Relaxed structures from a DFT study of wurtzite CdSe (P63mc) with I on 6.25% of the Se sites (1.1×10²¹ cm⁻³); periodic array of neutral dopants, at the undoped r2SCAN+rVV10 lattice

They can include metastable forms, forms that only their symmetry keeps from distorting, and reference structures, such as a clean host or a free molecule. Many lattices were held, and may come from another functional.

A doped cell (Cd16Se15I), relaxed in r2SCAN on the undoped crystal's lattice:
{"group": "P3m1", "cell": {"a": 8.633, "c": 14.086}, "sites": [["Cd", "1a", 0, 0, 0.2513], ["Cd", "1a", 0, 0, 0.7415], ["Cd", "1b", "1/3", "2/3", 0.0306], ["Cd", "1b", "1/3", "2/3", 0.4969], ["Cd", "3d", 0.3295, 0.1648, 0.0021], ["Cd", "3d", 0.3336, 0.1668, 0.497], ["Cd", "3d", 0.501, 0.002, 0.2515], ["Cd", "3d", 0.5184, 0.0368, 0.7421], ["I", "1b", "1/3", "2/3", 0.8158], ["Se", "1a", 0, 0, 0.064], ["Se", "1a", 0, 0, 0.5571], ["Se", "1b", "1/3", "2/3", 0.3097], ["Se", "3d", 0, 0.5, 0.5588], ["Se", "3d", 0.3259, 0.163, 0.8142], ["Se", "3d", 0.3329, 0.1664, 0.311], ["Se", "3d", 0.5035, 0.007, 0.0634]]}
